DFT results

Crystal, Space group, Case, Method, Remark, Result, lab value
Lu2ScAlO6, C2/m, -1.5% uniaxial strain along [010], hybrid DFT (HSE06), -, theoretical energy band gap 5.52 eV, -
PbGe3C2, P3m1, -0.75% biaxial strain in the (11-20) plane, CHGNet 0.3.0 (machine-learned potential), doubtful: it relaxed to a cell whose proportions differ from the given one's by over 8%, strain energy 0.687 meV atom⁻¹; mean in-plane stress σ∥ (positive = tensile) -0.754 GPa, -
GeC (germanium carbide), "P3m1, no. 156", -, hybrid DFT (HSE06), -, atomic volume 11.9 Å³ per atom, -
YAuSi, "P6_3/mmc, no. 194", -, PET-OMat-S (machine-learned potential), -, frequency of the lowest Γ-point optical mode (negative values denote imaginary frequencies) -73.06 cm-1, -
V4N, "Pm-3m, no. 221", biaxially strained by -1% in the (110) plane, DFT-PBEsol, -, D(E) averaged from about 0.2 eV below to about 0.2 eV above EF 1.196 states/eV per atom; strain energy 0.257 meV atom⁻¹; mean in-plane stress σ∥ (positive = tensile) -0.650 GPa, -
PbBi2ZrO6, R3, -, hybrid DFT (HSE06), -, calculated density 8.400 g/cm3; ⟨dNN⟩ 2.170 Å; length of lattice vector a 6.050 Å; c-axis lattice parameter 15.20 Å; avg. NN distance at the Pb site (6 neighbors) 2.545 Å, -
ZnSnO3 (zinc metastannate), "I4/mcm, no. 140", -, AM05, -, atomic volume 11.9 Å³ per atom, -
VGe2 (vanadium digermanide), "P6_222, no. 180", biaxially strained by -2% in the (0001) plane, DFT-PBEsol, -, atomic volume 13.8 Å³ per atom, -
NbNi4Co, "F-43m, no. 216", -, DFT (r2SCAN), -, D(E) averaged from about 0.2 eV below to about 0.2 eV above EF 0.553 states/eV per atom; spin polarization near the Fermi level -16.86 %; Hill-averaged shear modulus GH 118.2 GPa; polycrystalline Young's modulus (Hill) 301.3 GPa; single-crystal elastic constant C11 352.9 GPa; single-crystal elastic constant C12 156.9 GPa, -
Ti2CN, "C2/m, no. 12", uniaxial strain ε = +1.5% along [100], DFT (r2SCAN), -, length of lattice vector a 10.20 Å; b lattice parameter 3.020 Å; c-axis lattice parameter 5.238 Å; calculated density 5.096 g/cm3; ⟨dNN⟩ 2.138 Å; shortest C–neighbor distance in the first coordination shell 2.134 Å, -
In2B2P3As, "P3m1, no. 156", -, DFT (LDA), -, D(E) averaged from about 0.2 eV below to about 0.2 eV above EF 0.319 states/eV per atom, -
BeZnTe2, "P-4m2, no. 115", -, DFT-PBEsol, -, ε(0) 10.0, -
Li2ThBi2, "P-3m1, no. 164", -, hybrid DFT (HSE06), -, theoretical energy band gap 0.68 eV, -
Cu2CoAlO4, "P-3m1, no. 164", -, CHGNet 0.3.0 (machine-learned potential), -, Hill-averaged shear modulus GH 38.70 GPa; polycrystalline Young's modulus (Hill) 106.5 GPa; single-crystal elastic constant C11 184.9 GPa; single-crystal elastic constant C12 83.23 GPa; single-crystal elastic constant C13 111.0 GPa; single-crystal elastic constant C33 397.6 GPa, -
C5FeS5, "C2/c, no. 15", -, r2SCAN+rVV10, -, calculated density 1.858 g/cm3; ⟨dNN⟩ 1.564 Å; length of lattice vector a 13.31 Å; b lattice parameter 7.454 Å; c-axis lattice parameter 10.69 Å; lattice angle β of the conventional cell 111.5 degrees, -
BaAuZn2Ge, "I4mm, no. 107", -, hybrid DFT (HSE06), without LO-TO splitting, top zone-centre optical mode 181 cm-1, -
TaNb2MoCo8, P3m1, at 10 GPa, hybrid DFT (HSE06), -, D(E) averaged from about 0.4 eV below to about 0.4 eV above EF 0.508 states/eV per atom; spin polarization near the Fermi level -6.17 %, -
ScCu4As2, "P4_2/mnm, no. 136", -, hybrid DFT (HSE06), -, D(E) averaged from about 0.4 eV below to about 0.4 eV above EF 0.224 states/eV per atom, -
InAl7As7P, "Cm, no. 8", under an applied pressure of 6 GPa, DFT-PBEsol, -, theoretical energy band gap 1.09 eV, -
Ba2AsBr, "R-3m, no. 166", -, SevenNet-l3i5 (machine-learned potential), -, bulk modulus K 18 GPa, -
PtCo4Ni3, "Pmm2, no. 25", -, DFT (r2SCAN), -, enthalpy of formation -0.02 eV/atom, -
Zr4Pd5In, "P4/mmm, no. 123", uniaxial strain ε = -1% along [110], hybrid DFT (HSE06), -, atomic volume 18.5 Å³ per atom, -
C16Co2F24Se8, P-1, on the lattice of C16Co2F24S8, r2SCAN0, "doubtful: the run may have ended in a false, metastable or unconverged electronic or spin state", theoretical energy band gap 1.20 eV, -
CaCrIrGe2, "I-4m2, no. 119", -, hybrid DFT (HSE06), -, net magnetization 0.61 Bohr magnetons per atom, -
In6S7 (hexaindium heptasulfide), "P2_1/m, no. 11", biaxially strained by -1.5% in the (010) plane, DFT (r2SCAN), -, atomic volume 23.0 Å³ per atom, unstrained In6S7 (P21/m): volume 22.86 Å³/atom (diffraction)
Cu2TiS2Te, "Imm2, no. 44", -, DFT-PBEsol, doubtful: the gap is so narrow that the bands may be inverted, mh* (harmonic average over directions) 0.499 m₀, -
CaCd3Se2Te2, "P3m1, no. 156", -, DFT-PBEsol, doubtful, average electronic part of the relative permittivity 7.282; n∞ (orientational average) 2.699, -
Nb5Fe4Au, "P4/mmm, no. 123", -, DFT-PBEsol, -, D(E) averaged from about 0.2 eV below to about 0.2 eV above EF 0.960 states/eV per atom; spin polarization near the Fermi level 31.94 %; largest single-site spin moment (m_max) 1.034 μB, -
SbCl3 (antimony trichloride), "Ama2, no. 40", -, rev-vdW-DF2, -, calculated density 2.881 g/cm3; ⟨dNN⟩ 2.411 Å; length of lattice vector a 8.519 Å; c-axis lattice parameter 6.096 Å; mean distance between the Cl site and its first-shell neighbors 2.416 Å, SbCl3 (Pnma): density 3.14 g/cm³ (from unit cell)
SnWS2Se2, "C2/m, no. 12", -, mBEEF, -, theoretical energy band gap 0.00 eV, -
Cu2MgSnS3Se, "Cc, no. 9", in the Cu2CdSnS3Se lattice, hybrid DFT (HSE06), -, theoretical energy band gap 0.00 eV, -
InAl2P3, "C2/m, no. 12", under an applied pressure of 1.5 GPa, DFT (r2SCAN), doubtful, mh* (harmonic average over directions) 0.365 m₀, -